{"formula": "copper", "experiment": "density 8.96 g/cm³ (fc cubic, 293 K), a = 3.615 Å (fcc, precise measurement)", "xc": "DFT (PBEsol)", "density ρ [g/cm3]": 9.295, "mean nearest-neighbour (NN) spacing [angstrom]": 2.523, "lattice parameter a [angstrom]": 3.568, "⟨dNN⟩ (Cu site, 12-fold coordination) [angstrom]": 2.523}
{"formula": "GeCTe4", "sg": "C2", "case": "at 3 GPa", "xc": "DFT (PBE)", "density ρ [g/cm3]": 5.985, "mean nearest-neighbour (NN) spacing [angstrom]": 2.302, "minimum distance from Ge to its nearest neighbors [angstrom]": 2.623, "longest Ge bond length in the first coordination shell [angstrom]": 2.771, "volumetric strain [%]": -22.66}
{"formula": "TaSnTe₄ (tantalum tin telluride)", "sg": "P2/m", "xc": "r²SCAN+rVV10", "density ρ [g/cm3]": 7.277, "mean nearest-neighbour (NN) spacing [angstrom]": 2.821, "lattice parameter a [angstrom]": 6.561, "cell parameter along the b axis [angstrom]": 3.816, "c-axis lattice parameter [angstrom]": 7.388, "β (conventional cell) [deg]": 92.56}
{"formula": "MgGeV2O8", "sg": "Amm2", "xc": "DFT (PBE)", "density ρ [g/cm3]": 3.805, "mean nearest-neighbour (NN) spacing [angstrom]": 1.783, "lattice parameter a [angstrom]": 5.974, "cell parameter along the b axis [angstrom]": 5.509, "c-axis lattice parameter [angstrom]": 8.667, "⟨dNN⟩ (Ge site, 4-fold coordination) [angstrom]": 1.808}
{"formula": "VNbO4", "sg": "I-4m2", "xc": "DFT (PBEsol)", "density ρ [g/cm3]": 4.812, "mean nearest-neighbour (NN) spacing [angstrom]": 1.969, "lattice parameter a [angstrom]": 3.857, "c-axis lattice parameter [angstrom]": 9.641, "⟨dNN⟩ (V site, 6-fold coordination) [angstrom]": 1.988}
{"formula": "Mg2Zn2S3Se", "sg": "P3m1", "xc": "DFT (PBEsol)", "density ρ [g/cm3]": 3.395, "mean nearest-neighbour (NN) spacing [angstrom]": 2.374, "lattice parameter a [angstrom]": 3.939, "c-axis lattice parameter [angstrom]": 12.90, "⟨dNN⟩ (Mg site, 4-fold coordination) [angstrom]": 2.445}
{"formula": "ordered YSc₀.₅In₀.₅N₂", "sg": "Cmme", "xc": "r2SCAN meta-GGA", "density ρ [g/cm3]": 6.087, "mean nearest-neighbour (NN) spacing [angstrom]": 2.343, "lattice parameter a [angstrom]": 6.720, "cell parameter along the b axis [angstrom]": 9.491, "c-axis lattice parameter [angstrom]": 6.734}
{"formula": "AlB₃P₄", "sg": "P4̄3m", "xc": "DFT (PBE)", "density ρ [g/cm3]": 2.730, "mean nearest-neighbour (NN) spacing [angstrom]": 2.063, "lattice parameter a [angstrom]": 4.813, "⟨dNN⟩ (Al site, 4-fold coordination) [angstrom]": 2.238}
{"formula": "GaInO3", "sg": "P63/mmc", "experiment": "a = 3.31, c = 12.039 Å (database record of J. Inorg. Nucl. Chem. 30)", "xc": "DFT (PBE)", "density ρ [g/cm3]": 6.450, "mean nearest-neighbour (NN) spacing [angstrom]": 2.015, "lattice parameter a [angstrom]": 3.365, "c-axis lattice parameter [angstrom]": 12.21, "⟨dNN⟩ (Ga site, 5-fold coordination) [angstrom]": 1.961}
{"formula": "CoRuAl₂ intermetallic", "sg": "P4/mmm", "xc": "DFT (PBEsol)", "density ρ [g/cm3]": 7.222, "mean nearest-neighbour (NN) spacing [angstrom]": 2.505, "lattice parameter a [angstrom]": 2.914, "c-axis lattice parameter [angstrom]": 5.792, "⟨dNN⟩ (Ru site, 14-fold coordination) [angstrom]": 2.701}
{"formula": "SnCl4", "sg": "P2/c", "xc": "PBE+D3(BJ)", "density ρ [g/cm3]": 3.179, "mean nearest-neighbour (NN) spacing [angstrom]": 2.414, "lattice parameter a [angstrom]": 6.349, "cell parameter along the b axis [angstrom]": 7.263, "c-axis lattice parameter [angstrom]": 6.219, "β (conventional cell) [deg]": 108.4}
{"formula": "Al₈N₅P₃", "sg": "P3m1", "xc": "DFT (PBE)", "density ρ [g/cm3]": 2.828, "mean nearest-neighbour (NN) spacing [angstrom]": 2.018, "lattice parameter a [angstrom]": 3.395, "c-axis lattice parameter [angstrom]": 22.28, "average distance from the Al site to its first coordination shell [angstrom]": 2.070}
{"formula": "ordered Ga₀.₅In₀.₅N", "sg": "P3m1", "xc": "DFT (PBE)", "density ρ [g/cm3]": 6.345, "mean nearest-neighbour (NN) spacing [angstrom]": 2.017, "lattice parameter a [angstrom]": 3.398, "c-axis lattice parameter [angstrom]": 5.562, "⟨dNN⟩ (In site, 4-fold coordination) [angstrom]": 2.144}
{"formula": "2H-barium manganite", "sg": "P6₃/mmc", "experiment": "a = 5.7, c = 4.8 Å (BaNiO3 type, low-temperature form); BaMnO3 (β, hexagonal, P63/mmc): density 6.07 g/cm³ (pycnometry)", "xc": "DFT (PBEsol)", "remark": "not the ground state", "density ρ [g/cm3]": 5.906, "mean nearest-neighbour (NN) spacing [angstrom]": 2.089, "lattice parameter a [angstrom]": 5.671, "c-axis lattice parameter [angstrom]": 4.851, "⟨dNN⟩ (Mn site, 6-fold coordination) [angstrom]": 1.901}
{"formula": "AgAuPdSn intermetallic", "sg": "Pm", "xc": "DFT (PBEsol)", "density ρ [g/cm3]": 12.69, "mean nearest-neighbour (NN) spacing [angstrom]": 2.823, "lattice parameter a [angstrom]": 5.203, "cell parameter along the b axis [angstrom]": 4.623, "c-axis lattice parameter [angstrom]": 5.767, "β (conventional cell) [deg]": 90.31}
{"formula": "ordered Hf₀.₅Zr₀.₅Se₂", "sg": "R3̄m", "xc": "DFT (PBEsol)", "density ρ [g/cm3]": 7.698, "mean nearest-neighbour (NN) spacing [angstrom]": 2.662, "lattice parameter a [angstrom]": 4.949, "c-axis lattice parameter [angstrom]": 17.87, "⟨dNN⟩ (Se site, 4-fold coordination) [angstrom]": 2.821}
{"formula": "Ge4S2SeTe", "sg": "Pmmm", "xc": "DFT (PBEsol)", "density ρ [g/cm3]": 5.446, "mean nearest-neighbour (NN) spacing [angstrom]": 2.747, "lattice parameter a [angstrom]": 3.925, "cell parameter along the b axis [angstrom]": 5.564, "c-axis lattice parameter [angstrom]": 7.836, "⟨dNN⟩ (Ge site, 6-fold coordination) [angstrom]": 2.776}
{"formula": "niobium nitride", "sg": "P6₃mc", "experiment": "NbN (hexagonal): density 8.4 g/cm³", "xc": "DFT (PBE)", "density ρ [g/cm3]": 6.713, "mean nearest-neighbour (NN) spacing [angstrom]": 1.983, "lattice parameter a [angstrom]": 3.188, "c-axis lattice parameter [angstrom]": 6.009, "smallest separation between any niobium atom and another atom [angstrom]": 1.983}
{"formula": "ordered Ge₀.₅Sn₀.₅S₀.₅Te₀.₅", "sg": "R3m", "xc": "DFT (PBE)", "density ρ [g/cm3]": 5.391, "mean nearest-neighbour (NN) spacing [angstrom]": 2.804, "lattice parameter a [angstrom]": 4.173, "c-axis lattice parameter [angstrom]": 21.51, "⟨dNN⟩ (Ge site, 6-fold coordination) [angstrom]": 2.959}
{"formula": "Zr2GeSiO8", "sg": "C2/m", "xc": "DFT-LDA", "density ρ [g/cm3]": 5.421, "mean nearest-neighbour (NN) spacing [angstrom]": 1.861, "lattice parameter a [angstrom]": 9.157, "cell parameter along the b axis [angstrom]": 5.987, "c-axis lattice parameter [angstrom]": 4.595, "β (conventional cell) [deg]": 91.23}
{"formula": "ordered SnZr₀.₅Ti₀.₅O₃", "sg": "Amm2", "xc": "DFT (PBE)", "density ρ [g/cm3]": 5.539, "mean nearest-neighbour (NN) spacing [angstrom]": 1.978, "lattice parameter a [angstrom]": 7.891, "cell parameter along the b axis [angstrom]": 5.849, "c-axis lattice parameter [angstrom]": 6.138, "⟨dNN⟩ (Sn site, 5-fold coordination) [angstrom]": 2.468}
{"formula": "calcite-type gallium borate", "experiment": "a = 4.566, c = 14.176 Å (single crystal, 100 K, single-crystal X-ray diffraction)", "xc": "DFT (PBE)", "density ρ [g/cm3]": 4.790, "mean nearest-neighbour (NN) spacing [angstrom]": 1.513, "lattice parameter a [angstrom]": 4.626, "c-axis lattice parameter [angstrom]": 14.43, "⟨dNN⟩ (Ga site, 6-fold coordination) [angstrom]": 2.022}
{"formula": "Ge₂Au₂Te₅", "sg": "P3̄m1", "xc": "r²SCAN+rVV10", "density ρ [g/cm3]": 8.614, "mean nearest-neighbour (NN) spacing [angstrom]": 2.882, "lattice parameter a [angstrom]": 4.163, "c-axis lattice parameter [angstrom]": 15.12, "⟨dNN⟩ (Au site, 3-fold coordination) [angstrom]": 2.827}
{"formula": "PtAgCu₂ intermetallic", "sg": "R3̄m", "xc": "DFT (PBEsol)", "density ρ [g/cm3]": 12.99, "mean nearest-neighbour (NN) spacing [angstrom]": 2.647, "lattice parameter a [angstrom]": 2.717, "c-axis lattice parameter [angstrom]": 25.79, "⟨dNN⟩ (Pt site, 12-fold coordination) [angstrom]": 2.676}